Calculated properties

crystal; space group; system; method; remark; computed band gap [eV]; expt.
Al5P2As2Sb; R3m; -; PBE+D3(BJ); -; 0.38; -
HgZnO2; Cmmm; on the lattice of CdZnO2; DFT (r2SCAN); -; 0.00; -
aluminium oxide; P3121, No. 152; -; HSE06@PBE; -; 5.38; Al2O3 (α (sapphire), R-3c): band gap = 8.8 eV
stishovite (silicon dioxide); -; -; DFT (LDA); -; 4.85; optical gap = 8.75 eV (single crystal, 290 K, optical absorption threshold)
β-tin(II) sulfide; Cmcm, No. 63; -0.8% [001] uniaxial strain; PBE0@PBE; doubtful; 1.10; unstrained SnS (α, herzenbergite): band gap = 1.1 eV (bulk)
ordered AlP0.25Sb0.75; Pmm2, No. 25; -; PW91; -; 0.63; -
LaYAl2O6; I-42m, No. 121; -3.6% biaxial strain parallel to (001); revTPSS; -; 3.23; -
vacancy-ordered double perovskite Cs2SnCl6; Fm-3m; +1.6% uniaxial strain along [001]; DFT (PBEsol); -; 2.58; unstrained Cs2SnCl6 (Fm-3m): optical gap = 4.89 eV (powder, diffuse reflectance)
Ga2CS; P3m1, No. 156; cell parameters taken from Al2CS; WC; -; 1.08; -
dihydrogen monoxide; P42nm, No. 102; +3.6% [001] uniaxial strain; hybrid DFT (HSE06); -; 7.53; unstrained H2O (ice, P63/mmc): optical gap = 7.4 eV (ultraviolet absorption edge)
In2SeS; P-3m1; -; GLLB-SC; -; 1.32; -
MgO; Fm-3m; -; GW (G0W0@PBE); -; 7.22; band gap = 7.77 eV (rocksalt, 300 K)
zirconium orthogermanate; P-4m2, No. 115; -; WC; -; 0.81; -
chalcopyrite copper gallium selenide; I-42d, No. 122; at p = 1 GPa; DFT (PBE); doubtful: the gap is so narrow that the bands may be crossed or inverted; 0.06; CuGaSe2 (chalcopyrite, I-42d) at ambient pressure: band gap = 1.63 eV (298 K, one of two listed values)
GaAl2BN4; I-4; -; AM05; -; 3.00; -
praseodymium mononitride; Fm-3m, No. 225; -0.5% biaxial strain parallel to (001); DFT (PBEsol); -; 0.00; unstrained PrN (Fm-3m): smallest direct gap = 1.03 eV (optical absorption edge)